{"compound": "FePt", "space_group": "Pm-3m, #221", "system": "fixed FeCo cell", "method": "LDA", "net magnetic moment [μB per atom]": 1.03, "measured": "unstrained FePt (P4/mmm): saturation moment per atom = 1.7 μB (magnetization)"}
{"compound": "BaNiF₄", "space_group": "Cmc2₁, #36", "system": "uniaxially strained by +0.75% along [100]", "method": "PBEsol", "net magnetic moment [μB per atom]": 0.33}
{"compound": "CoNiAl₂", "space_group": "P4/mmm, #123", "system": "fixed CoPtAl₂ cell", "method": "PBE", "net magnetic moment [μB per atom]": 0.16}
{"compound": "FeCo₂Te₄", "space_group": "C2/m, #12", "method": "SCAN", "net magnetic moment [μB per atom]": 0.37}
{"compound": "PbSrFeBiO₆", "space_group": "F-43m, #216", "system": "at a pressure of 3 GPa", "method": "PBEsol", "remark": "not the ground state", "net magnetic moment [μB per atom]": 0.29}
{"compound": "MoWSb₂", "space_group": "P-3m1, #164", "system": "fixed CrWSb₂ cell", "method": "r²SCAN", "net magnetic moment [μB per atom]": 0.00}
{"compound": "calcite-type VBO₃", "method": "SCAN", "net magnetic moment [μB per atom]": 0.40, "measured": "saturation moment per atom = 0.362 μB (single crystal, static magnetisation)"}
{"compound": "GdZnPO", "space_group": "R-3m, #166", "system": "uniaxially strained by +0.5% along [1-100]", "method": "PBE", "net magnetic moment [μB per atom]": 1.75}
{"compound": "NbMoO₅", "space_group": "Amm2, #38", "method": "PBE", "remark": "doubtful", "net magnetic moment [μB per atom]": 0.09}
{"compound": "MnPSe₃", "system": "freestanding sheet", "method": "PBEsol", "remark": "not the ground state", "net magnetic moment [μB per atom]": 0.99}
{"compound": "cubic perovskite CsMnF₃", "method": "r²SCAN", "remark": "not the ground state", "net magnetic moment [μB per atom]": 1.00}
{"compound": "Zr3Mn3Sn2", "space_group": "P-6m2", "method": "PBEsol", "net magnetic moment [μB per atom]": 1.19}
{"compound": "TaVSe5", "space_group": "I4mm", "method": "HSE06", "net magnetic moment [μB per atom]": 0.15}
{"compound": "PbRuO₃", "space_group": "Imma, #74", "method": "PBEsol", "net magnetic moment [μB per atom]": 0.19}
{"compound": "SrCaTiMnO6", "space_group": "Pmmm", "method": "PBE", "net magnetic moment [μB per atom]": 0.30}
{"compound": "K₃Mo₂Cl₉", "space_group": "P6₃/mmc, #194", "system": "(0001)-plane biaxial strain: +2.4%", "method": "PBE", "net magnetic moment [μB per atom]": 0.29}
{"compound": "LiMnO₂", "space_group": "Fddd, #70", "system": "(001)-plane biaxial strain: -2.25%", "method": "RPBE", "net magnetic moment [μB per atom]": 0.00}
{"compound": "Fe5Co2PdNi2", "space_group": "P4/mmm", "system": "at 6 GPa", "method": "PBEsol", "net magnetic moment [μB per atom]": 1.89}
{"compound": "NiAs-type MnSe", "system": "+2% (0001) biaxial strain, out-of-plane dimension fixed", "method": "PBEsol", "net magnetic moment [μB per atom]": 0.00}
{"compound": "HfNbTi2O8", "space_group": "Cmm2", "method": "PBE", "net magnetic moment [μB per atom]": 0.07}
{"compound": "Mn₃As₄O₆F₆", "space_group": "I-43m, #217", "method": "r²SCAN", "net magnetic moment [μB per atom]": 0.26}
{"compound": "KNaFeF4", "space_group": "I4mm", "method": "PBE0", "net magnetic moment [μB per atom]": 0.00}
{"compound": "LiMg₁₄Ti", "space_group": "Amm2, #38", "method": "PBEsol", "net magnetic moment [μB per atom]": 0.04}
{"compound": "cubic double perovskite Ba₂FeMoO₆", "system": "uniaxially strained by +1.5% along [111]", "method": "PBE", "net magnetic moment [μB per atom]": 0.40, "measured": "unstrained Ba2FeMoO6 (Fm-3m): saturation moment per atom = 0.372 μB (polycrystal, 10 K, SQUID magnetometry)"}
{"compound": "Mn₂SeTe", "space_group": "R3m, #160", "system": "moments aligned ferromagnetically", "method": "HSEsol", "net magnetic moment [μB per atom]": 2.50}
{"compound": "MnHgSeTe", "space_group": "P3m1", "method": "LDA", "remark": "not the ground state", "net magnetic moment [μB per atom]": 1.21}
{"compound": "VTiSi", "space_group": "F-43m, #216", "method": "PBEsol", "net magnetic moment [μB per atom]": 1.14}
{"compound": "VAg₃", "space_group": "Pm-3m, #221", "system": "uniaxially strained by -0.5% along [111]", "method": "PBE", "net magnetic moment [μB per atom]": 0.90}
{"compound": "MnZnTe2", "space_group": "Cm", "system": "+0.75% biaxial strain in the (010) plane", "method": "rev-vdW-DF2+U", "net magnetic moment [μB per atom]": 0.00}
{"compound": "Na₂CoHfO₄", "space_group": "C2/m, #12", "method": "PBE", "net magnetic moment [μB per atom]": 0.38}
{"compound": "KCrAs₂S₇", "space_group": "C2, #5", "system": "(001)-plane biaxial strain: +1.6%", "method": "PBE", "net magnetic moment [μB per atom]": 0.27}
{"compound": "Li₄BiFe₃O₈", "space_group": "R-3m, #166", "method": "PBE+U", "net magnetic moment [μB per atom]": 0.31}